Q: What does DFT-PBEsol give for Ba3OS2 (space group P-3m1, No. 164)?
A: The formation enthalpy is -2.24 eV/atom.

Task: estimate the PET-OMAD-S (machine-learned potential) result for ordered Ga0.5Al0.5N (space group R-3m, No. 166) (pressurized to 6 GPa).
Answer: atomic volume 8.7 Å³/atom

Q: What does Stillinger-Weber (force field) give for zinc-blende mercuric sulfide (uniaxial strain ∥ [001]: -0.5%) (remark: without LO-TO splitting)?
A: The highest Γ-point phonon frequency is 350 1/cm.
In experiments on HgS (F-43m), the highest zone-centre phonon is 177 cm⁻¹ (film, optical spectra).

Task: estimate the GLLB-SC result for ZnCdSSe (space group Cm) (-1% biaxial strain in the (001) plane).
Answer: calculated minimum direct energy gap 2.105 eV
In experiments on Cd0.5Zn0.5S0.5Se0.5 (wurtzite, P63mc), the band gap is 2.45 eV (film, 300 K, optical transmission).

Q: What does CHGNet 0.3.0 (machine-learned potential) give for Pt3Nb (space group Pm-3m, No. 221) (-0.5% (001) biaxial strain)?
A: The lowest zone-center optical phonon frequency (negative if imaginary) is 18.04 1/cm.

Task: estimate the DFT-r2SCAN result for ZnFe2Ti3 (space group P4/mmm, No. 123).
Answer: lattice parameter a 2.964 angstrom, unit-cell parameter c 9.220 angstrom, theoretical density 6.574 g cm⁻³, mean distance to the closest neighbouring atom 2.572 angstrom and average distance between Zn and its 14 nearest neighbours 2.833 angstrom

Task: estimate the DFT-r2SCAN result for Ir3Ca2Si (space group R-3m, No. 166).
Answer: atomic volume 17.2 Å³/atom

Task: estimate the RPA@r2SCAN result for SrHOBr (space group P63mc).
Answer: formation enthalpy -2.25 eV/atom

Q: What does DD-r2SCANH give for MnGa2S4 (space group I-4) (+3% biaxial strain in the (001) plane, other dimensions held)?
A: The magnetization M is 0.71 μB per atom.

Q: What does DFT-HSE06 give for ordered Mg0.5Hg0.5S (space group Cm, No. 8)?
A: The calculated minimum direct energy gap is 2.378 eV.

Task: estimate the HSE12s result for Ni2SrAs2 (space group I4/mmm, No. 139) (+1.5% (100) biaxial strain) (remark: without LO-TO splitting).
Answer: highest Γ-point phonon frequency 230 1/cm

Task: estimate the DFT-r2SCAN result for potassium hydrogen sulfide (space group P2_1/m, No. 11) (-1.2% (001) biaxial strain).
Answer: lowest zone-center optical phonon frequency (negative if imaginary) 55.17 1/cm, orientationally averaged electronic relative permittivity εr,∞ 2.734 and static refractive index n(0) averaged over directions 1.653